Calculated properties

Within DFT (PBEsol), BaSrW<sub>2</sub>O<sub>6</sub> (space group Fm-3m) is found to have a N(E) within ~0.2 eV of E<sub>F</sub> of 0.312 states/eV per atom.
ScInO<sub>3</sub> (space group P6<sub>3</sub>/mmc) (external pressure of 3 GPa) was studied in DFT (PBEsol), where its a-axis length equals 3.464 Å, its length of lattice vector c equals 12.11 Å, its crystallographic density D<sub>x</sub> equals 5.483 g/cm^3, its average nearest-neighbor distance equals 2.091 Å, its distance from oxygen to the closest atom in its first coordination shell equals 2.000 Å and its maximum distance from O to its first-shell neighbors equals 2.191 Å.
Cu<sub>2</sub>InGaO<sub>4</sub> (space group P2/m) was studied in DFT (PBEsol), where its isotropic shear modulus μ (Hill approximation) equals 47.18 GPa and its isotropic Young's modulus in the Voigt–Reuss–Hill (VRH) scheme equals 128.0 GPa.
Within PET-MAD-S 1.6 (machine-learned potential), trigonal Al<sub>4</sub>GaInN<sub>6</sub> (space group P3m1) is found to have a volume of 11.4 A^3/atom.
Within DFT (PBEsol), rock-salt ZrN is found to have a DOS at the Fermi level of 0.333 states/eV per atom and an avg. Fermi velocity v<sub>F</sub> of 10.30 10⁵ m/s.
SnO (space group Cmc2<sub>1</sub>) (external pressure of 4 GPa) was studied in rev-vdW-DF2, where its volume equals 16.0 A^3/atom. Experimentally, SnO (Cmc21) at ambient pressure has a volume of 19.88 Å³/atom (diffraction).
Within PET-OMAD-S (machine-learned potential), ScNbN<sub>2</sub>O (space group Cmmm) (uniaxially strained by +2% along [010], zero transverse strain) is found to have a strain energy per atom of 4.662 meV/atom and a σ (uniaxial, tension positive) of 4.683 GPa.
CoFe (space group C2/c) was studied in DFT (PBE), where its net magnetization equals 2.19 μ_B/atom. Experimentally, CoFe (CsCl type (B2), Pm-3m) has a saturation moment per atom of 2.35 μB (atomically ordered).
Within DFT (PBE), Ta2O5 (space group Cmmm) (-0.8% uniaxial strain along [001]) is found to have a calculated E<sub>g</sub> of 2.19 eV. In experiments on Ta2O5 (phase not stated), the band gap is 4.0 eV (n-type).
double perovskite barium iron molybdenum oxide was studied in DFT (PBE), where its volume equals 13.4 A^3/atom. Measurements on it find a volume of 13.13 Å³/atom (diffraction).
CrFePtNi (space group Pmm2) was studied in DFT (PBEsol), where its volume equals 12.1 A^3/atom.
NiCu (space group I4<sub>1</sub>/amd) was studied in DFT (PBE), where its volume equals 11.4 A^3/atom.
Within DFT-LDA, cubic AlP (+0.75% axial strain in the [001] direction) is found to have a static dielectric constant of 10.5. Experimentally, unstrained AlP (zincblende, F-43m) has a static permittivity of 9.8.
β-CsPbI<sub>3</sub> was studied in PBE0@PBE, where its calculated E<sub>g</sub>^dir equals 2.818 eV.
Within DFT (PBE), HgZnSSe (space group R3m) (biaxially strained by +3% in the (0001) plane) is found to have a relative change in the (0001) interplanar spacing of -2.079 %.
Within PBE+U, TlCrVO5 (space group Pmn21) is found to have an E<sub>form</sub> of -1.95 eV per atom.
Mn2SSe (space group P-6m2) (+1% uniaxial strain along [1-100]) was studied in DFT (PBE), where its calculated E<sub>g</sub> equals 0.00 eV.
Zr3GeO8 (space group P-43m) was studied in LAK, where its Debye characteristic temperature from elastic data equals 599.6 K.
Within r2SCAN+D3(BJ), Sb2Te3 (space group Immm) is found to have a volume of 31.0 A^3/atom. Experimentally, Sb2Te3 (R-3m) has a volume of 31.24 Å³/atom (diffraction).
Ti2GeO6 (space group C222) (+2.4% uniaxial strain along [100]) was studied in DFT (PBEsol), where its volume equals 18.9 A^3/atom.
ReSSe (space group P6<sub>3</sub>mc) was studied in DFT (PBEsol), where its N(E) within ~0.2 eV of E<sub>F</sub> equals 0.746 states/eV per atom.
AlGa3As4 (space group Cm) was studied in DFT-LDA, where its E<sub>form</sub> equals -0.34 eV per atom.
Within DFT (PBE), a two-dimensional (2D) nanosheet of InGaSSe (uniaxial ΔL/L<sub>0</sub> = +2.4% along the in-plane direction orthogonal to a shortest lattice vector) is found to have an average nearest-neighbor distance of 2.533 Å, a height difference Δz between the highest and lowest atoms of 5.012 Å, a distance from sulfur to the closest atom in its first coordination shell of 2.438 Å, a maximum distance from S to its first-shell neighbors of 2.470 Å and a transverse in-plane strain ε<sub>trans</sub> of -0.539 %.
Li<sub>3</sub>TaSe<sub>2</sub>Te<sub>2</sub> (space group Cc) was studied in DFT (PBEsol) (remark: doubtful), where its hole eff. mass (directional harmonic avg.) equals 1.196 m₀.